First-principles data

| formula | symmetry | case | functional | remark | result | lab value |
|---|---|---|---|---|---|---|
| antifluorite potassium telluride | - | on the r2SCAN+rVV10 structure | an optimally tuned hybrid with spin-orbit coupling | - | calculated band-gap energy 4.06 eV | - |
| LiSrAlF6 | P-31c | - | revPBE+D3 | - | unit-cell parameter a 5.150 Å; c 10.322 Å | a = 5.084, c = 10.21 Å (LiCaAlF6 type) |
| H4B2O4 (bis-boronic acid) | P2_1/c, no. 14 | - | r²SCANh | - | formation energy from the elements -1.43 eV atom⁻¹ | H4B2O4 (phase not stated): formation enthalpy -335.6 kcal/mol (single crystal, 298 K, reaction calorimetry) |
| potassium copper sulfide KCu3S2 | C2/m, no. 12 | - | DFT-PBE | - | unit-cell parameter a 14.640 Å; cell parameter along the b axis 3.913 Å; c 8.374 Å | a = 14.773, b = 3.946, c = 8.182 Å (single crystal, X-ray diffraction, on the paper's own axes) |
| barium tin sulfide BaSnS2 | P2_1/c, no. 14 | - | rev-vdW-DF2 | - | unit-cell parameter a 6.109 Å; cell parameter along the b axis 12.175 Å; c 6.255 Å; ∠(a, c) 96.55 ° | a = 6.092, b = 12.162, c = 6.246 Å (monoclinic, P21/c setting, powder XRD, on the paper's own axes) |
| LiCrGe2O6 | P21/c | - | PBE0 | - | formation energy from the elements -1.98 eV atom⁻¹ | - |
| barite (barium sulfate) | - | on the r2SCAN structure | AFQMC | in a supercell of 24 atoms, carried to the infinite crystal by the RPA | volume 14.2 A^3/atom | volume 14.44 Å³/atom (293 K, diffraction) |
| CdSb | Pbca | on the r2SCAN+rVV10 structure | hybrid DFT (HSE06) | - | calculated band-gap energy 0.53 eV | band gap 0.45 eV (298 K) |
| marcasite-type osmium diphosphide | Pnnm, no. 58 | - | r²SCAN+rVV10 | - | calculated band-gap energy 0.91 eV | band gap 1.13 eV (powder, 298 K, diffuse reflectance) |
| LiGaSe2 | Pna21 | - | DFT-PBEsol | - | volume 23.1 A^3/atom | volume 22.98 Å³/atom (diffraction) |
| zircon-type yttrium arsenate | - | - | HSE06+D3 | - | calculated smallest direct band-gap energy Eg,dir 6.31 eV | - |
| NaSc(SeO3)2 | Pnma, no. 62 | - | vdW-DF-cx | - | unit-cell parameter a 12.643 Å; cell parameter along the b axis 5.525 Å; c 8.162 Å | a = 12.807, b = 5.465, c = 8.141 Å (298 K, diffraction, on the paper's own axes) |
| spinel silicon nitride | - | on the r2SCAN structure | QSGW | - | calculated band-gap energy 6.31 eV | band gap 4.8 eV (c (cubic)) |
| YB6 (yttrium hexaboride) | Pm-3m, no. 221 | - | rVV10 | - | volume 9.8 A^3/atom | - |
| ThCr2Si2-type BaPd2As2 | - | - | revPBE+D3 | - | longitudinal acoustic velocity (vL) 4.16 km/s; speed of sound (shear) 2.23 km/s; TD 271 K | BaPd2As2 (ThCr2Si2-type tetragonal, I4/mmm): Debye temperature 137 K (single crystal, calorimetric, specific heat) |
| Rh (rhodium metal) | - | - | hybrid DFT (HSE06) | - | stiffness matrix element C33 475 GPa; stiffness matrix element C44 206 GPa; stiffness matrix element C66 206 GPa | C44 184 GPa (fcc, 300 K) |
| delta-tantalum mononitride | - | - | HSE06, corrected for spin-orbit coupling | - | formation energy from the elements -0.89 eV atom⁻¹ | TaN (phase not stated): formation enthalpy -58.2 kcal/mol (298 K) |
| CrOCl (chromium(III) oxychloride) | Pmmn, no. 59 | - | DFT (r2SCAN) | - | formation energy from the elements -2.02 eV atom⁻¹ | formation enthalpy -566.47 kJ/mol (298 K) |
| Heusler Ru2MnGa | Fm-3m | - | SCAN | - | formation energy from the elements -0.34 eV atom⁻¹ | - |
| AlSb (aluminum antimonide) | - | - | RPBE | - | static dielectric constant 13.3 | static permittivity 11.5 |
| HgSO4 (mercuric sulfate) | Pmn2_1, no. 31 | - | AM05 | - | volume 13.3 A^3/atom | volume 12.59 Å³/atom (diffraction) |
| CsGdHgSe3 | Cmcm | - | BLYP | in its own antiferromagnetic order | magnetization M 0.00 μB per atom | - |
| niobium aluminum carbide Nb4AlC3 | P6_3/mmc, no. 194 | - | PBE0 | - | volume 12.8 A^3/atom | - |
| Ti4O7 | P-1 | - | DFT (r2SCAN) | - | formation energy from the elements -3.28 eV atom⁻¹ | formation enthalpy -3389.6 kJ/mol (298 K) |